CsRbMgFeH6 in P3m1; LMBJ; computed min. direct gap: 3.346 eV
CoPSe in P21/c; HSEsol; computed min. direct gap: 1.478 eV
Al2PAs in P-4m2; GGA-PBEsol; computed min. direct gap: 1.320 eV
Y3AsOS2 in C2/m, keeping the La3AsOS2 lattice; r2SCAN meta-GGA; computed min. direct gap: 0.592 eV
Rb5AgO2Te in P4/mmm; GGA-PBEsol; computed min. direct gap: 1.336 eV
lakargiite (CaZrO3), uniaxial [010] strain of +1.6%; CAM-B3LYP; computed min. direct gap: 8.893 eV; median of the optical transition energies: 13.59 eV
ZnSnO3 in Amm2; GGA-PBEsol (remark: doubtful); computed min. direct gap: 0.310 eV; vs lab value: ZnSnO3 (R-3): optical gap = 3.7 eV (at an unstated temperature, by optical absorption)
BiTaO4 in P2/c; HSEsol; computed min. direct gap: 3.831 eV; harmonic mean of the directional hole effective masses: 0.795 m0; vs lab value: BiTaO4 (P-1): band gap = 3.06 eV (powder, UV-vis diffuse reflectance)
PSiF7 in P-1; HSE06 hybrid DFT; computed min. direct gap: 5.156 eV
Hf2ZrSnS8 in P1, at 1.5 GPa; r2SCANh; computed min. direct gap: 1.588 eV
CaSnO3 in R-3, -4.5% biaxial strain in the (0001) plane; TPSSh; computed min. direct gap: 4.977 eV
CdCl2, nanosheet; PBEsol+SOC; computed min. direct gap: 3.866 eV